DFT (r2SCAN) gives La4SiN2 in Cmcm a shear modulus of 36.7 GPa, a modulus of elasticity of 94.9 GPa, a Poisson's ratio of 0.29, a theoretical density of 6.29 g/cc, a bulk modulus of 76.7 GPa and an A^U of 0.06. DFT (r2SCAN) predicts that NbMnCo in Imma has a shear modulus of 106 GPa, a modulus of elasticity of 266 GPa, a Poisson's ratio of 0.25, a theoretical density of 8.57 g/cc, a bulk modulus of 177 GPa and an A^U of 0.33. DFT (r2SCAN) gives Zr4CoBi2 in I4/mcm a shear modulus of 50.7 GPa, a modulus of elasticity of 127 GPa, a Poisson's ratio of 0.25, a theoretical density of 8.64 g/cc, a bulk modulus of 84.8 GPa and an A^U of 0.08. DFT (r2SCAN) predicts that Pb4P6N12S in I-43m has a shear modulus of 63.5 GPa, a modulus of elasticity of 168 GPa, a Poisson's ratio of 0.32, a theoretical density of 5.78 g/cc, a bulk modulus of 155 GPa and an A^U of 0.26. DFT (r2SCAN) predicts that AgSc5S8 in F-43m has a shear modulus of 23.3 GPa, a modulus of elasticity of 63.5 GPa, a Poisson's ratio of 0.36, a theoretical density of 3.17 g/cc, a bulk modulus of 76.0 GPa and an A^U of 0.48. r2SCAN+rVV10 gives Rb2LiDyBr6 in Fm-3m a shear modulus of 12.4 GPa, a modulus of elasticity of 31.4 GPa, a Poisson's ratio of 0.27, a theoretical density of 4.27 g/cc, a bulk modulus of 22.8 GPa and an A^U of 0.02. DFT (r2SCAN) predicts that Sr2Pd4Ge3Si in P-4m2 has a shear modulus of 35.2 GPa, a modulus of elasticity of 93.8 GPa, a Poisson's ratio of 0.33, a theoretical density of 7.22 g/cc, a bulk modulus of 92.7 GPa and an A^U of 0.67. r2SCAN+rVV10 predicts that CrSBr (chromium sulfide bromide) in Pmmn has a shear modulus of 25.6 GPa, a modulus of elasticity of 61.2 GPa, a Poisson's ratio of 0.19, a theoretical density of 4.09 g/cc, a bulk modulus of 22.6 GPa and an A^U of 3.3. Experimentally, it has a density of 4.148 g/cm³ (single crystal, 100 K, X-ray density, single-crystal X-ray diffraction) and a bulk modulus of 17.15 GPa (powder).